delafossite ScCuO2 [R-3m], +3% (0001) biaxial strain; r²SCAN-L; computed band gap: 2.38 eV; vs experiment: unstrained ScCuO2 (3-layer polytype, R-3m): optical gap 3.88 eV (powder, UV-vis absorption spectra)
Ga4Al2N3AsP2 [R3]; r²SCAN+rVV10; computed band gap: 0.00 eV
Co5PtPdNi3 [Amm2]; hybrid DFT (HSE06); computed band gap: 0.00 eV
C8H4N2Se2 [P21/c], pressure: 1.5 GPa; DFT (LDA); computed band gap: 2.62 eV
Nb7Sn [I4/mmm], +2.4% biaxial strain in the (110) plane; DFT-PBEsol; computed band gap: 0.00 eV
LaCuO3 [R-3c], +1% biaxial strain in the (0001) plane; hybrid DFT (HSE06); computed band gap: 0.00 eV
Y3Se4 [R-3m]; hybrid DFT (HSE06); computed band gap: 0.00 eV
YCu2BiO2Se2 [Cmm2], pressure: 10 GPa; hybrid DFT (HSE06); computed band gap: 2.29 eV